Computed values

compound	symmetry	system	method	atomic volume [A^3/atom]	experiment
AuPdSn	No. 139	-	PBE	20	-
bcc V	-	-0.75% (110) biaxial strain	MACE-MPA-0 (machine-learned potential)	13	unstrained V (Im-3m): volume 13.85 Å³/atom (diffraction)
brucite (H₂MgO₂)	-	+1% (0001) biaxial strain	PET-OMat-S+D3(BJ) (machine-learned potential)	8	unstrained H2MgO2 (P-3m1): volume 8.15 Å³/atom (diffraction)
ordered In₀.₅Al₀.₅N	No. 156	-	PBEsol	13	-
Sb₄Sc₃Y	No. 221	-	PET-OMAD-S (machine-learned potential)	26	-
AsGa	-	-	PBEsol	23	volume 22.59 Å³/atom (diffraction)
wurtzite CdSe	No. 186	-	Stillinger-Weber (force field)	28	volume 28.05 Å³/atom (diffraction)
ZnTe	F-43m	+1.5% biaxial strain in the (001) plane	PET-OMAD-S (machine-learned potential)	28	unstrained ZnTe (F-43m): volume 28.22 Å³/atom (diffraction)